Simulation summary

| Formula | Symmetry | Case | Method | Cell volume per atom [A^3/atom] | experiment |
|---|---|---|---|---|---|
| tetragonal Al3SbAs2 | #119 | - | PBE+D3(BJ) | 24.8 | - |
| CsMnI3 | P63/mmc | - | DFT (PBEsol) | 36.4 | volume = 40.42 Å³/atom (diffraction) |
| orthorhombic Sn3S2Se | #71 | -3% (100) biaxial strain | PET-OMAD-S (machine-learned potential) | 23.7 | - |
| WSe3 | P6/mmm | - | PET-MAD-S 1.6 (machine-learned potential) | 31.2 | - |
| monoclinic Ti4MoAl3 | #8 | -2% (100) biaxial strain | DFT (PBEsol) | 15.5 | - |
| TaMoCSn | Pmm2 | - | DFT (PBE) | 18.6 | - |
| monoclinic Ga6SbBi5 | #8 | uniaxially strained by -4.5% along [010] | DFT (PBEsol) | 30.5 | - |
| monoclinic W2Mo2S3Te5 | #6 | uniaxially strained by +1.5% along [100] | PBE+D3(BJ) | 22.1 | - |